{"compound": "MgNiMnF6", "space_group": "#31", "system": "temperature: 300", "method": "Boltzmann equation in r²SCAN+U", "average phonon linewidth-to-frequency ratio at room temperature from the Boltzmann transport equation with r2SCAN+U [%]": 1.96, "coherence fraction κ_C/κ_L at room temperature (r2SCAN+U, BTE) [%]": 8.45}
{"compound": "schafarzikite-type NiSb2O4", "method": "Boltzmann equation in the hybrid HSE06", "proportion of lattice thermal conductivity due to interband phonon tunnelling at room temperature (Boltzmann transport, HSE06) [%]": 10.16, "mean relative phonon linewidth at room temperature (HSE06) [%]": 2.2}
{"compound": "W2SiS6", "space_group": "#164", "method": "r²SCAN+rVV10", "modulus of rigidity [GPa]": 40, "Young's modulus E [GPa]": 96}
{"compound": "Cu2CdP8", "space_group": "#1", "method": "phonons at Γ and the response to a field (r²SCAN+rVV10)", "ε_s (AMSET input)": 15.1, "ħω_po [meV]": 12}
{"compound": "TiSiTe", "space_group": "I4/mmm", "method": "optB86b-vdW", "average volume per atom [Å³/atom]": 20.4}
{"compound": "Li10Au3Zn4GaAl2As10", "space_group": "#5", "method": "HSE06", "calculated E_g [eV]": 0.85}
{"compound": "Rb3NaEr2(IO3)F9", "space_group": "#160", "method": "r²SCAN", "remark": "4f moments left out", "net magnetic moment μ [μ_B/atom]": 0.00}
{"compound": "Pb6ZrTe8", "space_group": "#225", "method": "derived from perturbation theory for the dielectric response (r²SCAN)", "refractive index for light polarised along the slowest principal axis": 4.27, "⟨Z*⟩(Pb) [e]": 5.33}
{"compound": "Ba2Os3IrB3C", "space_group": "Pmm2", "method": "r²SCAN", "net magnetic moment μ [μ_B/atom]": 0.00}
{"compound": "ordered Hf0.5Zr0.5N", "space_group": "#166", "method": "r²SCAN, from the Fermi surface", "average plasma frequency ω_p [eV]": 3.08}
{"compound": "CrThAsO6", "space_group": "#163", "method": "r²SCAN+U", "calculated smallest valence-to-conduction band separation at the same k-point [eV]": 3.43, "calculated SOC-corrected band gap [eV]": 3.38}
{"compound": "HfSiO4", "space_group": "#141", "system": "temperature: 300", "method": "Boltzmann equation in PET-MAD, on a structure that the potential relaxed and DFT didn't", "relative coherence contribution to the lattice thermal conductivity at room temperature (BTE, machine-learned potential) [%]": 1.87, "proportion of heat-carrying phonon scattering due to 4-phonon interactions at room temperature (Peierls-Boltzmann equation, machine-learning force field) [%]": 3.3, "phonon mean free path at 50% cumulative lattice thermal conductivity at room temperature (BTE, machine-learning potential) [nm]": 87.6, "lattice contribution to the a-axis thermal conductivity at room temperature (MLFF + BTE) [W m⁻¹ K⁻¹]": 18.76, "κ_L along b at room temperature (BTE, MLIP) [W m⁻¹ K⁻¹]": 18.76, "lattice thermal conductivity along the c axis at room temperature (BTE, MLIP) [W m⁻¹ K⁻¹]": 26.93, "experimental value": "thermal conductivity = 13.3 W/(m K) (polycrystal, 97.6% dense, 303 K, laser flash and hot disk), thermal conductivity = 11 W/(m K) (polycrystal, 295 K)"}
{"compound": "LiZn3", "space_group": "#194", "method": "r²SCAN", "electrical resistivity of a square nanowire 8 nm wide at room temperature (r2SCAN) [uOhm cm]": 17.2}
{"compound": "TaGeAs", "space_group": "#129", "system": "gap: HSE06, wavelength: 365, period: 100, width: 30, height: 150", "method": "Meep, on PBEsol", "wire-grid polarisation extinction ratio for 365 nm light [dB]": 51.6, "wire-grid polarizer transmittance at 365 nm [%]": 58}
{"compound": "Cs4BaSr3As4O12", "space_group": "P1", "method": "r²SCAN", "high-frequency dielectric constant ε_∞ (r2SCAN)": 3.01}
{"compound": "Ag4SeO4", "space_group": "#82", "method": "HSEsol", "formation enthalpy [eV/atom]": -0.32}
{"compound": "KHf2SbSe6", "space_group": "#162", "system": "temperature: 600, bands: hse06, doping: 21", "method": "Boltzmann transport at a constant relaxation time (r²SCAN's bands fitted to HSE06's, with spin-orbit coupling)", "thermopower at 600 K for hole doping of 10²¹ cm⁻³ within the constant scattering time approximation [uV/K]": 91, "conductivity mass for p-type doping of 10²¹ cm⁻³ at 600 K [m₀]": 0.95, "hole complexity factor at 600 K and p = 10²¹ cm⁻³": 2.2, "maximum p-type power factor at 600 K (τ = 10 fs) [μW/(cm K²)]": 38.4, "maximum p-type power factor along the best axis at 600 K (τ = 10 fs) [μW/(cm K²)]": 57.5, "thermoelectric power factor (PF) anisotropy ratio, best/worst axis, with hole doping optimised for the best axis (T = 600 K)": 109.7}
{"compound": "TlCuCd2Sb2Se2S4", "space_group": "Pmn21", "method": "r²SCAN", "modulus of rigidity [GPa]": 6, "Young's modulus E [GPa]": 14}
{"compound": "ordered Hg0.5Cd0.5I2", "space_group": "#115", "method": "TASK", "calculated direct–fundamental bandgap difference (TASK) [eV]": 0.00}
{"compound": "Ag2ZnSiTe4", "space_group": "#82", "method": "r²SCAN", "theoretical density [g/cm3]": 5.70, "decomposition energy (negative if stable) [meV atom⁻¹]": -7, "cohesive energy E_c [eV/atom]": 2.85}
{"compound": "Mo5GeB2", "space_group": "#140", "method": "r²SCAN", "formation enthalpy [eV/atom]": -0.32}
{"compound": "ordered RbGa0.5Al0.5Sn2", "space_group": "#4", "method": "Boltzmann equation in r²SCAN", "off-diagonal fraction κ_OD/κ_L at room temperature (BTE, r2SCAN) [%]": 15.14, "κ_L anisotropy (max/min) at room temperature from the r²SCAN phonon BTE": 1.44, "r2SCAN BTE phonon thermal conductivity κ_ph in the direction of poorest heat conduction at room temperature [W m⁻¹ K⁻¹]": 0.70, "average relative linewidth ⟨Γ/ω⟩ at room temperature from the r2SCAN phonon Boltzmann equation [%]": 3.02, "isotropic average of the lattice thermal conductivity tensor at room temperature (Boltzmann transport, r2SCAN meta-GGA) [W m⁻¹ K⁻¹]": 0.90}
{"compound": "Ag2GeTe3", "space_group": "Cc", "system": "(110) surface", "method": "r²SCAN+rVV10", "surface energy [J m⁻²]": 0.38}
{"compound": "Si11As6H6F4", "space_group": "#143", "method": "TASK", "calculated E_g [eV]": 3.00}
{"compound": "Sc5Hf2N7", "space_group": "#12", "method": "r²SCAN", "average volume per atom [Å³/atom]": 11.4}
{"compound": "CaHf3S6(10-1) slab", "space_group": "#12", "method": "PBEsol", "surface energy [J m⁻²]": 0.53}
{"compound": "Nd3ScBi5", "space_group": "#193", "method": "r²SCAN+rVV10", "bulk elastic modulus [GPa]": 62}
{"compound": "Y3AlN", "space_group": "#221", "method": "r²SCAN", "modulus of rigidity [GPa]": 72, "Young's modulus E [GPa]": 172}
{"compound": "Tl4RaSe7", "space_group": "#7", "method": "r²SCAN+rVV10", "average volume per atom [Å³/atom]": 31.6}
{"compound": "Sr4Sn3O10", "space_group": "#139", "method": "r²SCAN", "net magnetic moment μ [μ_B/atom]": 0.00}
{"compound": "LiTiVN3", "space_group": "#44", "method": "PBEsol", "formation enthalpy [eV/atom]": -1.30}
{"compound": "Ba4Bi2Cd2O10(O2)", "space_group": "Amm2", "method": "r²SCAN+rVV10", "plasma frequency ω_p along a [eV]": 0.81, "unscreened plasma frequency along b [eV]": 0.94, "plasma frequency along the c axis [eV]": 0.97, "max. eigenvalue of the ω_p tensor [eV]": 0.97}